Simulation summary

We ran GFN1-xTB (tight binding) on orthorhombic Ga3In2P4As (#44) (-1.6% (010) biaxial strain) and found that its volume is 23.3 Å³ per atom.

We ran DFT (PBEsol) on tetragonal lead tungstate and found that its volume is 14.8 Å³ per atom. In experiments on it, the volume is 14.89 Å³/atom (diffraction).

We ran DFT (PBEsol) on rhombohedral Pb3Ge3WO12 (#146) (+2% (0001) biaxial strain) and found that its volume is 17.5 Å³ per atom.

When monoclinic yttrium niobate (#13) (+2.4% (001) biaxial strain) is calculated with DFT (PBEsol), the volume is 12.4 Å³ per atom. When unstrained YNbO4 (C2/c) is measured, the volume is 12.22 Å³/atom (diffraction).

We ran DFT (PBEsol) on hexagonal tantalum digermanide (#180) and found that its volume is 15.8 Å³ per atom. In the lab, it shows a volume of 15.79 Å³/atom (diffraction).

We ran PET-MAD-S 1.6 (machine-learned potential) on fluorite titanium dioxide (#225) and found that its volume is 9.2 Å³ per atom. Experiment gives TiO2 (P42/mnm) a volume of 10.39 Å³/atom (300 K, diffraction).

We ran PET-OMat-S (machine-learned potential) on cubic perovskite PbSnO3 (Pm-3m) and found that its volume is 14.1 Å³ per atom. Experimentally, PbSnO3 (Fd-3m) has a volume of 15.39 Å³/atom (diffraction).

We ran r2SCAN+rVV10 on hexagonal Nb3Au2S6Te (#189) and found that its volume is 19.2 Å³ per atom.

We ran MACE-MPA-0 (machine-learned potential) on monoclinic AlCuLa4O8 (#12) (-2.4% (010) biaxial strain) and found that its volume is 13.5 Å³ per atom.

We ran SevenNet-l3i5 (machine-learned potential) on orthorhombic Ti3ZrSi4 (#47) (+2% axial strain in the [100] direction) and found that its volume is 15.7 Å³ per atom.

We ran PET-OMAD-S (machine-learned potential) on trigonal Ag2Au (#164) and found that its volume is 16.7 Å³ per atom.

We ran vdW-DF-cx on tetragonal MgGeO2 (#129) and found that its volume is 15.6 Å³ per atom.